Computed values

| Crystal | Space group | System | Theory | Result | expt. |
|---|---|---|---|---|---|
| L10 PtPd | - | biaxial ε_∥ = -0.75%, (001) plane | DFT (PBE) | lattice constant a 2.772 Å; lattice constant c 3.986 Å; density 16.34 g/cm³; mean distance to the nearest neighbour 2.772 Å; shortest distance from Pt to its first shell of neighbours 2.772 Å; longest distance from Pt to its first shell of neighbours 2.795 Å | - |
| PtNi3Al4 | P4/mmm, no. 123 | - | r2SCAN meta-GGA | lattice constant a 2.881 Å; lattice constant c 11.94 Å; density 8.026 g/cm³; mean distance to the nearest neighbour 2.506 Å | - |
| Ca2Cr15Ga2 | R-3m, no. 166 | - | DFT (PBE) | lattice constant a 8.552 Å; lattice constant c 12.42 Å | - |
| Ca4Mn6MoO16 | Fmm2, no. 42 | - | PBE+U | lattice constant a 13.46 Å; lattice constant b 13.48 Å; lattice constant c 9.554 Å | - |
| Au4In7Sb | Amm2 | -3% uniaxial strain along [010] | DFT (PBEsol) | lattice constant a 4.685 Å; lattice constant b 9.045 Å; lattice constant c 13.28 Å; density 10.12 g/cm³; mean distance to the nearest neighbour 2.807 Å; shortest distance from Sb to its first shell of neighbours 2.826 Å | - |
| double perovskite Cs2AgInBr6 | Fm-3m, no. 225 | - | DFT (PBEsol) | lattice constant a 10.91 Å; density 4.944 g/cm³; mean distance to the nearest neighbour 2.935 Å; shortest distance from Cs to its first shell of neighbours 3.859 Å; longest distance from Cs to its first shell of neighbours 3.859 Å | a = 11 Å (cubic double perovskite, powder, XRD) |
| PbSi3C2Ge2 | Cm, no. 8 | biaxial ε_∥ = -0.5%, (001) plane | DFT (PBEsol) | lattice constant a 10.90 Å; lattice constant b 3.065 Å; lattice constant c 8.641 Å; density 5.389 g/cm³; mean distance to the nearest neighbour 2.096 Å; shortest distance from Si to its first shell of neighbours 1.835 Å | - |
| Ag3CuIn8 | C222 | - | r2SCAN meta-GGA | lattice constant a 5.534 Å; lattice constant b 9.685 Å; lattice constant c 9.709 Å; density 8.333 g/cm³; mean distance to the nearest neighbour 2.856 Å; shortest distance from In to its first shell of neighbours 2.865 Å | - |